Computed values

With HSE06@PBE, we obtain for chalcopyrite MgSiN2 (I-42d) (-1.2% biaxial strain in the (001) plane) a theoretical smallest valence-to-conduction band gap at the same k-point of 5.021 eV. When MgSiN2 (Pna21) is measured, the smallest direct gap is 6.35 eV (film, optical transmittance). Calculations on ordered Cd$_{0.5}$Zn$_{0.5}$S$_{0.25}$Se$_{0.75}$ (P3m1, no. 156) with r2SCAN0 yield a theoretical smallest valence-to-conduction band gap at the same k-point of 2.922 eV. With PBEsol0, we obtain for BeS$_3$TeZn$_3$ (Amm2, no. 38) a theoretical smallest valence-to-conduction band gap at the same k-point of 3.011 eV and a median of the optical transition energies of 7.497 eV. With GW (G0W0 from PBE), we obtain for HfO$_4$Sn (P$\bar{4}$m2, no. 115) a theoretical smallest valence-to-conduction band gap at the same k-point of 3.391 eV. With HSE06, we obtain for Ag$_3$NbSe$_2$Te$_2$ (Fmm2, no. 42) a theoretical smallest valence-to-conduction band gap at the same k-point of 1.407 eV. With r2SCAN0, we obtain for Ag$_3$KS$_2$Se$_2$Zr (Cmm2, no. 35) (+3% biaxial strain in (001), no Poisson relaxation) a theoretical smallest valence-to-conduction band gap at the same k-point of 3.829 eV. With HSE06+D3, we obtain for ordered InTe$_{0.5}$Se$_{0.5}$ (P3m1, no. 156) a theoretical smallest valence-to-conduction band gap at the same k-point of 0.851 eV. Calculations on CaRuO4 (I41/amd) with r2SCANh yield a theoretical smallest valence-to-conduction band gap at the same k-point of 2.187 eV, a highest spin moment of any atom of 1.104 μ_B and a median of the optical transition energies of 6.899 eV. With HSE06, we obtain for Se$_2$TlY (R$\bar{3}$m, no. 166) (lattice parameters set to ScTlSe$_2$ values) a theoretical smallest valence-to-conduction band gap at the same k-point of 2.714 eV. With rVV10, we obtain for F$_8$Sn$_3$ (P2$_1$/c, no. 14) a theoretical smallest valence-to-conduction band gap at the same k-point of 3.126 eV. Calculations on CH$_8$N$_4$O$_4$S (P$\bar{1}$, no. 2) with DD-r2SCANH yield a theoretical smallest valence-to-conduction band gap at the same k-point of 9.630 eV. With HSE06, we obtain for Sc2InGa2N5 (I4mm) a theoretical smallest valence-to-conduction band gap at the same k-point of 1.563 eV and a median of the optical transition energies of 6.705 eV. Calculations on CCl3F3Ge (C2/m) with B3PW91 yield a theoretical smallest valence-to-conduction band gap at the same k-point of 6.611 eV. Calculations on C$_5$H$_4$N$_2$O$_3$Te$_2$ (P$\bar{1}$, no. 2) with M11 yield a theoretical smallest valence-to-conduction band gap at the same k-point of 7.245 eV. With HSE06, we obtain for GaN$_6$Sc$_5$ (C2/m, no. 12) (+3% biaxial strain in (001), no Poisson relaxation) a theoretical smallest valence-to-conduction band gap at the same k-point of 2.408 eV, a hole effective mass (harmonic mean over directions) of 0.411 m_e and a mean in-plane stress σ$_∥$ (positive = tensile) of 14.64 GPa. Calculations on C$_5$FeO$_5$ (C2/c, no. 15) with M11-L yield a theoretical smallest valence-to-conduction band gap at the same k-point of 3.376 eV. Calculations on Bi$_2$MoO$_6$ (Aea2, no. 41) with r2SCANh yield a theoretical smallest valence-to-conduction band gap at the same k-point of 2.924 eV. Calculations on NbO$_4$Sb (C2/c, no. 15) with r2SCAN yield a theoretical smallest valence-to-conduction band gap at the same k-point of 2.476 eV. When NbO4Sb (Pna21) is measured, the band gap is 3.1 eV (powder, diffuse reflectance). With LDA, we obtain for Li2Ta2SeTe3 (P3m1) a theoretical smallest valence-to-conduction band gap at the same k-point of 0.854 eV. With DD-RSH-CAM, we obtain for CsRbPb2Br6 (P4/mmm) (+3.6% shear strain between [110] and [001]) (remark: doubtful: the k-points may have missed a band edge, or a crossing of bands) a theoretical smallest valence-to-conduction band gap at the same k-point of 2.896 eV. Calculations on MgO$_4$Sr (C2, no. 5) with RS-DDH yield a theoretical smallest valence-to-conduction band gap at the same k-point of 6.548 eV. With r2SCAN, we obtain for ordered RbTa$_{0.5}$Nb$_{0.5}$O$_3$ (Imm2, no. 44) (lattice parameters set to K$_2$TaNbO$_6$ values) a theoretical smallest valence-to-conduction band gap at the same k-point of 2.430 eV. Calculations on epsilon-In$_2$S$_3$ with GLLB-SC yield a theoretical smallest valence-to-conduction band gap at the same k-point of 1.803 eV. Experimentally, In2S3 (β, tetragonal, spinel type, I41/amd) has a smallest direct gap of 2.03 eV. Calculations on ScAl4N5 (Immm) (-3.6% biaxial strain in the (001) plane) with HSE06 yield a theoretical smallest valence-to-conduction band gap at the same k-point of 2.750 eV and a median of the optical transition energies of 10.50 eV. Experimentally, Sc0.20Al0.80N (wurtzite, P63mc) has a band gap of 5.4 eV (film, optical absorption).